Formula  Space group  System  Theory  Result  measured
NiCu3Al4  P4/mmm  +1.5% isotropic strain within the (110) plane  PBE  D(E) averaged from about 0.2 eV below to about 0.2 eV above E_F 0.247 states/eV per atom  -
CsAu3AsCl  P3m1  -  PBE  theoretical density 6.935 g/cm^3; mean nearest-neighbor separation 2.664 angstrom; lattice constant a 6.114 angstrom; cell parameter along the c axis 6.169 angstrom; ⟨d_NN⟩ (As site, 3-fold coordination) 2.415 angstrom  -
MnTiO3  R3c  at 2.5 GPa  r2SCAN  maximum local spin moment 4.438 μB  MnTiO3 (R3c) at ambient pressure: ordered moment = 3.9 μB (for Mn, 2 K, neutron diffraction)
GeSi3  R3m  -1.5% isotropic strain within the (0001) plane  PBEsol  atomic volume 21 Å³/atom  -
La2Au2GeSn  P3m1  -  rSCAN  atomic volume 25 Å³/atom  -
CSi3  P3m1  -  LDA  D(E) averaged from about 0.2 eV below to about 0.2 eV above E_F 0.221 states/eV per atom; mean Fermi velocity ⟨v_F⟩ 5.575 10⁵ m/s  -
LaLuSc2O6  Pm  -  PBE  atomic volume 14 Å³/atom  -
HfTiCl6  P312  pressure: 3 GPa  vdW-DF-C09  total magnetic moment per atom 0.2 μB/atom  -